PtMn [P4/mmm], +2% biaxial strain in the (100) plane | r2SCAN meta-GGA | calculated band gap: 0.0 eV; vs experimental value: unstrained PtMn (P4/mmm): band gap = 0 eV (metallic, no gap)